DFT results

According to DFT (LDA), Ag1 Al1 Cl6 K2 (Fm$\bar{3}$m, #225) (ε$_{biax}$ = +1.6% in the (001) plane, all other strains zero) (remark: doubtful) has a directionally averaged hole effective mass (harmonic mean) of 1.030 m0. At the DFT-PBEsol level, Ag1 Cl6 Cs1 K1 Sc1 (P4/nmm, #129) (remark: doubtful) shows a m$_{e}$* of 2.52 m0. At the DFT-PBE level, tin dioxide (I4/m, #87) (+1.6% uniaxial deformation along [001]) shows a unit-cell edge length a of 10.76 angstrom, a c of 3.285 angstrom, a theoretical density of 5.266 g/cc, a mean distance to the closest neighbouring atom of 2.085 angstrom, a d$_{min}$(Sn–first shell) of 2.068 angstrom and a maximum first-shell Sn–neighbour separation r$_{max}$ of 2.130 angstrom. When unstrained SnO2 (tetragonal, hexagonal or orthorhombic) is measured, the density is 6.95 g/cm³. According to DFT-PBEsol, Al2 Bi1 La1 O6 (Imm2, #44) has a formation energy per atom of -2.83 eV per atom. At the DFT (LDA) level, Bi2 Cd1 Ge1 (P$\bar{4}$m2, #115) shows a density of electronic states g(E) within roughly 0.2 eV on either side of the Fermi level of 0.523 states/eV per atom. According to DFT-PBE, Pt3Ni3GeSi2 (P-6) has a theoretical density of 12.36 g/cc, a mean distance to the closest neighbouring atom of 2.396 angstrom, a unit-cell edge length a of 6.284 angstrom, a c of 3.498 angstrom and an average Pt-site bond length (11 nearest neighbors) of 2.700 angstrom. According to DFT-PBEsol, Cd2Mg2S3Se (Cm) has a formation energy per atom of -0.97 eV per atom. According to DFT (LDA), Ge7Si (P3m1) (remark: doubtful: the gap is so narrow that the bands may be crossed or inverted) has a calculated bandgap of 0.03 eV. At the PET-OMat-S (machine-learned potential) level, fluorite-type Al$_{2}$Pt (Fm$\bar{3}$m, #225) shows a bulk modulus of 132 GPa. According to DFT-PBEsol, Sb4 Sn3 (I$\bar{4}$3d, #220) (at 3 GPa) has a mean atomic volume of 25.9 Å^3/atom. At the rev-vdW-DF2 level, 2H-SiC (P63mc) shows a calculated minimum vertical band gap of 4.080 eV. When SiC (cubic, F-43m) is measured, the smallest direct gap is 6.0 eV (300 K). At the rev-vdW-DF2 level, C9 Ge2 Sn3 (R3m, #160) (at 1.5 GPa) shows a unit-cell edge length a of 2.998 angstrom, a c of 63.81 angstrom, a theoretical density of 6.112 g/cc, a mean distance to the closest neighbouring atom of 1.815 angstrom, a d$_{min}$(Ge–first shell) of 1.889 angstrom and a maximum first-shell Ge–neighbour separation r$_{max}$ of 1.985 angstrom. According to DFT (LDA), Pb2 S1 Se3 Sn2 (I4/mmm, #139) has a calculated bandgap of 0.00 eV. According to DFT-PBE, Al1 N2 Sc1 (R$\bar{3}$m, #166) (ε$_{biax}$ = +3.6% in the (10$\bar{1}$0) plane, all other strains zero) has a m$_{e}$* of 0.38 m0. According to DFT-PBE, fluorite-type cobalt disilicide has a unit-cell edge length a of 5.359 angstrom, a theoretical density of 4.967 g/cc, a mean distance to the closest neighbouring atom of 2.321 angstrom, a d$_{min}$(Si–first shell) of 2.321 angstrom and a maximum first-shell Si–neighbour separation r$_{max}$ of 2.321 angstrom. Experimentally, CoSi2 (Fm-3m) has a = 5.36 Å (fluorite, 298 K) and a density of 4.9 g/cm³ (300 K). At the PET-MAD-S 1.6 (machine-learned potential) level, Cl2 La2 P2 Sr1 (Cc, #9) shows a formation energy per atom of -2.07 eV per atom. At the MEAM (force field) level, Co1 Fe2 Ni2 (R$\bar{3}$m, #166) (under biaxial strain of -1.5% in the (0001) plane) shows a mean atomic volume of 11.1 Å^3/atom. At the DFT-PBE level, CrFe3O6 (R3) (+1% biaxial strain in the (0001) plane) shows a mean atomic volume of 10.1 Å^3/atom. At the PBE+U level, Cu6 Ga2 Gd3 (Im$\bar{3}$m, #229) shows a formation energy per atom of -0.31 eV per atom. According to PBE+rVV10L, HfZrSiGeO8 (I-4m2) has a directionally averaged hole effective mass (harmonic mean) of 2.598 m0. At the DFT-PBEsol level, Ga2CS (P3m1) (+1.2% biaxial strain in the (10-10) plane) (remark: without LO-TO splitting) shows an ω$_{max}$(Γ) of 626 cm^-1. According to MACE-MPA-0 (machine-learned potential), Mg1 S2 Sr1 (R$\bar{3}$m, #166) has a VRH shear modulus G of 32.70 GPa, an E$_{VRH}$ of 82.46 GPa, a second-order elastic constant C$_{11}$ of 96.89 GPa, a second-order elastic constant C$_{12}$ of 41.06 GPa, a second-order elastic constant C$_{13}$ of 33.11 GPa and a second-order elastic constant C$_{33}$ of 109.0 GPa. At the PET-MAD-S 1.6 (machine-learned potential) level, Al7 As4 Ga1 Sb4 (Cm, #8) (under biaxial strain of +3% in the (100) plane) shows a strain energy of 18.68 meV/atom and an avg. in-plane stress (+ = tension) of 3.693 GPa. At the PET-OMat-S (machine-learned potential) level, cadmium oxide (Fm$\bar{3}$m, #225) (+0.8% uniaxial deformation along [110]) (remark: without LO-TO splitting) shows an ω$_{max}$(Γ) of 240 cm^-1. Experimentally, unstrained CdO (rocksalt, Fm-3m) has a highest zone-centre phonon of 262 cm⁻¹ (infrared measurements).